At the r2SCAN+rVV10+SOC level, SrBaSbBr in No. 160 shows a V/N of 38.8 A^3/atom.

According to HSE06+D3, O1-NiO2 in P-3m1 (+3% uniaxial strain along [0001], other dimensions held) has a calculated direct gap E$_g$,dir of 2.936 eV.

At the HSE06 level, V$_5$Al intermetallic in No. 12 (on the lattice of Cr5Al) shows an electronic DOS in a window of about ±0.2 eV centered on the Fermi energy of 0.906 states/eV per atom.

According to PBE0-1/3, the calcium uranium cadmium oxide Ca$_2$UCdO$_6$ in No. 225 has a calculated bandgap of 5.28 eV.

According to r2SCAN+D3(BJ), C$_{16}$H$_{10}$HgN$_4$O$_2$ in No. 2 (at 1.5 GPa) has a hole effective mass m$_h$* harmonically averaged over directions of 1.446 m_0.

At the GW (G₀W₀@PBE) level, the calcium titanium lead oxide CaTiPb$_2$O$_6$ in No. 99 (+1.5% biaxial strain in the (001) plane, other dimensions held) shows a calculated bandgap of 1.17 eV.

At the PBEsol level, MgRaPH in No. 156 shows an electron effective mass m* of 0.32 m_0.

According to PET-OMat-S (machine-learned potential), PdNi3Au3In3 in P3m1 has a c$_{44}$ of 25.04 GPa, a Poisson's ratio (Hill) of 0.403, a speed of sound (longitudinal, polycrystalline) of 3.527 km s⁻¹, a transverse sound velocity v$_t$ of the polycrystalline aggregate of 1.424 km s⁻¹ and an elastic Debye temperature θ$_D$ of 183.9 K.

At the r2SCAN level, Fe$_2$BC$_3$ in No. 42 shows a magnetic moment of 0.87 μB per atom.

According to HSE06, dicobalt boride (Co$_2$B) in No. 140 (-0.5% uniaxial strain along [110]) (remark: doubtful: the cells may differ in a second way, such as a distortion that only some of them made, so their differences needn't come from the stated change) has an electronic DOS in a window of about ±0.2 eV centered on the Fermi energy of 0.161 states/eV per atom, a spin polarisation of the electronic states near the Fermi level of -2.89 %, a largest local magnetic moment (spin contribution) of 1.685 μB, a ΔE vs. the undeformed cell of -0.014 meV atom⁻¹ and a longitudinal stress in uniaxial tension (+) or compression (−) of -3.165 GPa. As measured, unstrained Co2B (I4/mcm) has an ordered moment of 0.81 μB (single crystal, for Co, magnetometry).

At the PET-OMAD-S (machine-learned potential) level, Al$_5$Ga$_2$P$_4$As$_3$ in No. 160 (+1.5% biaxial strain in the (10-10) plane) shows a V/N of 21.8 A^3/atom.

According to CHGNet 0.3.0 (machine-learned potential), spinel cadmium aluminate (at 4 GPa) has a speed of sound (longitudinal, polycrystalline) of 7.141 km s⁻¹, a transverse sound velocity v$_t$ of the polycrystalline aggregate of 3.023 km s⁻¹ and an elastic Debye temperature θ$_D$ of 463.2 K.

At the optB88-vdW level, MnFe$_3$Co$_3$Pt intermetallic in No. 99 (remark: not the ground state) shows a magnetic moment of 1.87 μB per atom.

According to PBEsol+DMFT, MnNi$_8$Pt$_2$Pd intermetallic in No. 38 has a calculated bandgap of 0.00 eV.

According to r2SCAN, B5AlP5As in P3m1 (+3% uniaxial strain along [11-20], other dimensions held) has an electronic DOS in a window of about ±0.4 eV centered on the Fermi energy of 0.038 states/eV per atom, a ΔE vs. the undeformed cell of 10.89 meV atom⁻¹ and a longitudinal stress in uniaxial tension (+) or compression (−) of 8.701 GPa.

According to r2SCAN, Ni$_2$LaAsN in No. 63 has a V/N of 14.6 A^3/atom.